According to LDA, trigonal Sn<sub>3</sub>PtS<sub>6</sub>Se<sub>2</sub> [P3m1] ([11-20] axis strained uniaxially by -1.2%) (remark: doubtful: the gap is so narrow that the bands may be crossed or inverted) has a calculated band-gap energy of 0.05 eV.

According to PBEsol, hexagonal SbCu [P6<sub>3</sub>/mmc] has a calculated band-gap energy of 0.00 eV.

At the HISS+SOC level, tetragonal Hf<sub>2</sub>Al [I4/mmm] shows a calculated band-gap energy of 0.00 eV.

At the M06-SX level, orthorhombic ordered In<sub>0.5</sub>Ga<sub>0.5</sub>P<sub>0.75</sub>As<sub>0.25</sub> [Cmm2] (lattice fixed to that of In<sub>2</sub>Ga<sub>2</sub>P<sub>3</sub>Sb) shows a calculated band-gap energy of 1.15 eV.

At the HSE06 level, tetragonal NaCuHgSiS<sub>4</sub> [I-4] shows a calculated band-gap energy of 1.82 eV.

According to HSE06, rhombohedral MgHfF<sub>6</sub> [R-3] (lattice fixed to that of MgTiF<sub>6</sub>) has a calculated band-gap energy of 10.05 eV.

At the PBEsol level, tetragonal AgZn<sub>2</sub>GaSe<sub>4</sub> [I-42m] shows a calculated band-gap energy of 0.69 eV.

At the HSE06+D3(BJ) level, orthorhombic BiN<sub>2</sub>F<sub>5</sub> [Immm] (applied [010]–[100] shear of +1.2%) shows a calculated band-gap energy of 4.67 eV.

According to DD-RSH-CAM, rhombohedral BN ((0001)-plane biaxial strain: +2%) has a calculated band-gap energy of 6.30 eV. In experiments on unstrained BN (3-layer polytype, R3m), the optical gap is 5.95 eV (8 K, micro-photoluminescence).

According to evGW0@PBEsol, monoclinic CaC<sub>2</sub>-III has a calculated band-gap energy of 4.28 eV.

At the HSE06 level, monoclinic ordered Mg<sub>0.25</sub>Cd<sub>0.75</sub>Te<sub>0.75</sub>S<sub>0.25</sub> [Cm] shows a calculated band-gap energy of 1.89 eV.

At the r2SCAN level, cubic KPd<sub>2</sub>H [Fd-3m] shows a calculated band-gap energy of 0.30 eV.

At the HSE12s level, trigonal HfSeTe [P3m1] (under biaxial strain of +3% in the (0001) plane, other dimensions fixed) shows a calculated band-gap energy of 0.76 eV.

At the PBEsol+D3(BJ) level, trigonal BiSBr [P3m1] shows a calculated band-gap energy of 1.60 eV. As measured, BiSBr (Pnma) has an optical gap of 1.96 eV (optical absorption).

At the HISS level, rhombohedral ordered Cd<sub>0.25</sub>Hg<sub>0.25</sub>Zn<sub>0.5</sub>S [R3m] shows a calculated band-gap energy of 2.08 eV.

At the CAM-B3LYP level, trigonal Al<sub>3</sub>NPAs [P3m1] ([1-100] axis strained uniaxially by +2%) shows a calculated band-gap energy of 2.87 eV.

At the HSE06 level, BaBeGeO4 [Cm] (on the lattice of BaBeSiO4) shows a calculated band-gap energy of 6.01 eV.

According to HSE06, orthorhombic MgZn<sub>2</sub>Te<sub>3</sub> [Imm2] has a calculated band-gap energy of 2.51 eV.

At the HSE06 level, Y3AgGa2 [P4/mmm] (on the lattice of Sc3AgGa2) shows a calculated band-gap energy of 0.00 eV.

According to B1WC, monoclinic InGaAlVAs<sub>4</sub> [Pm] has a calculated band-gap energy of 1.12 eV.

At the HSE06 level, cubic ordered Hf<sub>0.25</sub>Ti<sub>0.75</sub>C [Pm-3m] shows a calculated band-gap energy of 0.00 eV.

At the GW (G0W0@r2SCAN) level, monoclinic ordered AgInTe<sub>0.5</sub>Se<sub>1.5</sub> [C2] shows a calculated band-gap energy of 0.83 eV.

At the LDA level, epsilon-HfH<sub>2</sub> [I4/mmm] shows a calculated band-gap energy of 0.00 eV.

According to r2SCAN, SrAlPt2Ga4 [Amm2] has a calculated band-gap energy of 0.00 eV.

According to HISS, AgF2H [P63/mmc] has a calculated band-gap energy of 4.59 eV.

At the RS-DDH level, MgZn4S3Te2 [Imm2] (-1% uniaxial strain along [100]) shows a calculated band-gap energy of 2.04 eV.

According to HSE06, monoclinic ordered Hf<sub>0.75</sub>Ti<sub>0.25</sub>O<sub>2</sub> [C2/m] ((001)-plane biaxial strain: -1.6%) has a calculated band-gap energy of 4.30 eV.

At the HISS level, Pb2Fe2OS2F2 [I4/mmm] (at 4 GPa) (remark: doubtful) shows a calculated band-gap energy of 2.23 eV.

According to WC, trigonal ordered Mg<sub>0.5</sub>Cd<sub>0.5</sub>S<sub>0.25</sub>Se<sub>0.75</sub> [P3m1] ((11-20)-plane biaxial strain: +2%) has a calculated band-gap energy of 1.01 eV.

At the sX-LDA level, cubic Ba<sub>2</sub>SrSO<sub>6</sub> [Fm-3m] (under 4.5 GPa) shows a calculated band-gap energy of 5.68 eV.

According to r2SCAN, orthorhombic Ti<sub>3</sub>InC [Cmmm] has a calculated band-gap energy of 0.00 eV.

According to r2SCAN, trigonal ScCu<sub>2</sub>GaO<sub>4</sub> [P-3m1] (under 8 GPa) has a calculated band-gap energy of 1.60 eV.